Within PET-OMAD-S (machine-learned potential), WNb4 [C2/m, #12] (remark: without LO-TO splitting) is found to have a highest optical phonon frequency at Γ of 195 cm⁻¹. C54 TiSi2 (-3.6% (001) biaxial strain) was studied in DFT (r2SCAN) (remark: without LO-TO splitting), where its highest optical phonon frequency at Γ equals 452 cm⁻¹. Within DFT (PBEsol), ordered Sn0.3Si0.7 [I-4m2, #119] (uniaxial [110] strain of -1.5%) (remark: without LO-TO splitting) is found to have a highest optical phonon frequency at Γ of 466 cm⁻¹. Within DFT (PBEsol), Ni2AuCu3 [P4/mmm, #123] (remark: without LO-TO splitting) is found to have a highest optical phonon frequency at Γ of 266 cm⁻¹. Sr2SeH2 [P-3m1] was studied in DFT (PBEsol) (remark: without LO-TO splitting), where its highest optical phonon frequency at Γ equals 860 cm⁻¹. Within MACE-MPA-0 (machine-learned potential), B1 CrC (remark: without LO-TO splitting) is found to have a highest optical phonon frequency at Γ of 187 cm⁻¹. LiSnP [P6_3mc, #186] was studied in DFT (PBEsol) (remark: without LO-TO splitting), where its highest optical phonon frequency at Γ equals 298 cm⁻¹. MgZrF6 [C2/m] was studied in DFT (r2SCAN) (remark: without LO-TO splitting), where its highest optical phonon frequency at Γ equals 656 cm⁻¹. ordered Cd0.4Zn0.6O [Imm2, #44] was studied in DFT (r2SCAN) (remark: without LO-TO splitting), where its highest optical phonon frequency at Γ equals 543 cm⁻¹. Within DFT (r2SCAN), KBaAs [F-43m, #216] (remark: without LO-TO splitting) is found to have a highest optical phonon frequency at Γ of 132 cm⁻¹. InGa2AlSb4 [I-4] (+3% uniaxial strain along [110], other dimensions held) was studied in DFT (r2SCAN) (remark: without LO-TO splitting), where its highest optical phonon frequency at Γ equals 291 cm⁻¹. Within BEEF-vdW, ZnAl2SiN4 [I-42m, #121] (fixed ZnAl2GeN4 cell) (remark: without LO-TO splitting) is found to have a highest optical phonon frequency at Γ of 741 cm⁻¹. Cr3N [P6_322, #182] (-3% (0001) biaxial strain) was studied in DFT (PBEsol) (remark: without LO-TO splitting), where its highest optical phonon frequency at Γ equals 760 cm⁻¹. Within DFT (r2SCAN), Y2B [R-3m] (remark: without LO-TO splitting) is found to have a highest optical phonon frequency at Γ of 443 cm⁻¹. Within DFT (PBEsol), HfTaIr4Zn2 [P4/mmm, #123] (remark: without LO-TO splitting) is found to have a highest optical phonon frequency at Γ of 212 cm⁻¹. Within DFT (r2SCAN), Rb3LuCl6 [R-3, #148] (remark: without LO-TO splitting) is found to have a highest optical phonon frequency at Γ of 273 cm⁻¹. Si2N2O [Cmc21] (+1.12% shear strain between [001] and [100]) was studied in DFT (PBEsol) (remark: without LO-TO splitting), where its highest optical phonon frequency at Γ equals 1053 cm⁻¹. NbMoCuAl3 [R3m] was studied in PET-OMAD-S (machine-learned potential) (remark: without LO-TO splitting), where its highest optical phonon frequency at Γ equals 552 cm⁻¹. Within DFT (PBEsol), HgSc4As4Se [R3m, #160] (uniaxial [11-20] strain of -3%) (remark: without LO-TO splitting) is found to have a highest optical phonon frequency at Γ of 298 cm⁻¹. Within DFT (PBEsol), ScSi2 [P6/mmm, #191] (remark: without LO-TO splitting) is found to have a highest optical phonon frequency at Γ of 454 cm⁻¹. Ti2N [P-3m1, #164] was studied in AM05 (remark: without LO-TO splitting), where its highest optical phonon frequency at Γ equals 594 cm⁻¹. Within rVV10, Hf3S4Te2 [P3m1, #156] (remark: without LO-TO splitting) is found to have a highest optical phonon frequency at Γ of 302 cm⁻¹. CuAlS2 [P6_3/mmc, #194] (+2.4% uniaxial deformation along [11-20], cell otherwise fixed) was studied in r2SCAN+D3(BJ)-ATM (remark: without LO-TO splitting), where its highest optical phonon frequency at Γ equals 498 cm⁻¹. In experiments on unstrained CuAlS2 (I-42d), the highest zone-centre phonon is 446 cm⁻¹ (single crystal, 300 K, Raman scattering). KBe2BO3F2 [R32, #155] was studied in DFT (PBEsol) (remark: without LO-TO splitting), where its highest optical phonon frequency at Γ equals 1298 cm⁻¹. Mg3Zn2Se2Te3 [R3m] (+3% biaxial strain in the (10-10) plane) was studied in DFT (r2SCAN) (remark: without LO-TO splitting), where its highest optical phonon frequency at Γ equals 304 cm⁻¹. Within DFT (PBEsol), GeHf2Te3 [P-3m1, #164] (remark: without LO-TO splitting) is found to have a highest optical phonon frequency at Γ of 176 cm⁻¹. GaAl3N2P2 [P3m1] was studied in HISS (remark: without LO-TO splitting), where its highest optical phonon frequency at Γ equals 767 cm⁻¹. Within rVV10, orthorhombic GeS (+4.5% [010]/[100] shear strain) (remark: without LO-TO splitting) is found to have a highest optical phonon frequency at Γ of 309 cm⁻¹. Within MACE-MPA-0 (machine-learned potential), MgSc2Ti [P4/mmm, #123] (remark: doubtful: it relaxed to a cell whose proportions differ from the given one's by over 8%; without LO-TO splitting) is found to have a highest optical phonon frequency at Γ of 217 cm⁻¹. Within DFT (PBEsol), Sr6S5Te [C2/m, #12] (remark: without LO-TO splitting) is found to have a highest optical phonon frequency at Γ of 243 cm⁻¹. Within rVV10, laitakarite (Bi4Se3) (+1% (0001) biaxial strain) (remark: without LO-TO splitting) is found to have a highest optical phonon frequency at Γ of 150 cm⁻¹. Within DFT (PBEsol), InGa2AsSb2 [P3m1, #156] (remark: without LO-TO splitting) is found to have a highest optical phonon frequency at Γ of 217 cm⁻¹.